Calculated properties

We ran PBEsol on tungsten chromium boride (WCr$_2$B$_3$) (space group Amm2) (-2% biaxial strain in the (001) plane) and found that its lattice constant a is 8.695 Å, its lattice constant b is 2.947 Å, its lattice constant c is 8.150 Å, its density is 10.18 g/cm³, its mean distance to the nearest neighbour is 1.960 Å and its shortest distance from B to its first shell of neighbours is 1.729 Å.
When InGaSe2 (space group R3m) (+3% uniaxial strain along [1-100]) is calculated with r²SCAN+D3(BJ), the mean transverse strain is -0.748 %.
When spinel magnesium orthogermanate (+2% biaxial strain in the (110) plane, other dimensions held) is calculated with LDA (remark: doubtful), the hole mass (harmonic mean over directions) is 0.933 m_e.
We ran r2SCAN on a sheet of Ga2SeS (remark: doubtful) and found that its ionization energy is 6.15 eV.
We ran PET-OMat-S (machine-learned potential) on GeSi$_2$O$_6$ (space group C2) (+3% uniaxial strain along [100]) and found that its volume is 13.9 Å³/atom.
We ran PBE on zirconium tantalum fluoride (ZrTaF$_6$) (space group Fm$\bar{3}$m) (on the lattice of ZrVF6) and found that its density of states within about 0.2 eV of the Fermi level is 0.787 states/eV per atom, its elastic constant C11 is 319.1 GPa, its elastic constant C12 is 29.08 GPa and its elastic constant C44 is -14.18 GPa.
We ran PET-MAD-S 1.6 (machine-learned potential) on ScRh$_6$C$_2$Se$_2$ (space group Pm) (+3% biaxial strain in the (010) plane) and found that its energy relative to the unstrained cell is 10.88 meV/atom and its mean in-plane stress, positive in tension is 3.928 GPa.
When Al4P2BiSb (space group Pmm2) is calculated with MACE-MPA-0 (machine-learned potential), the lowest optical phonon at the zone centre (negative if imaginary) is 55.47 cm⁻¹.
We ran PBE on ordered Hf$_{0.4}$Ti$_{0.6}$N (space group R$\bar{3}$m) (+2.4% uniaxial strain along [0001], other dimensions held) and found that its computed band gap is 0.00 eV.
When an isolated sheet of germanium(II) selenide is calculated with PBE, the computed band gap is 2.29 eV.
When cadmium zinc oxide (CdZn$_5$O$_6$) (space group P3m1) is calculated with PBE0@PBE, the computed smallest direct gap is 2.460 eV.
We ran LDA on cobalt nickel silicide (CoNi$_3$Si$_4$) (space group Pm) (+2% biaxial strain in the (100) plane) and found that its density of states within about 0.2 eV of the Fermi level is 0.283 states/eV per atom.
When Co$_2$PtNi$_2$ intermetallic (space group R3m) is calculated with PBEsol, the density of states within about 0.2 eV of the Fermi level is 1.223 states/eV per atom, the spin polarisation near the Fermi level is -72.02 % and the largest spin moment on one atom is 1.775 μB.
In experiments on MoTe2 (2H, P63/mmc), the band gap is 0.88 eV (300 K, infrared measurement at ambient conditions). We ran rVV10 on 3R-molybdenum(IV) telluride and found that its computed band gap is 0.70 eV.
When B$_6$N$_5$P (space group P$\bar{6}$2m) is calculated with rev-vdW-DF2, the volume is 10.0 Å³/atom.
When Si3N4 (γ, spinel, Fd-3m) is measured, the band gap is 5.05 eV. When beta-Si3N4 (space group P63/m) is calculated with PBE, the computed smallest direct gap is 4.446 eV.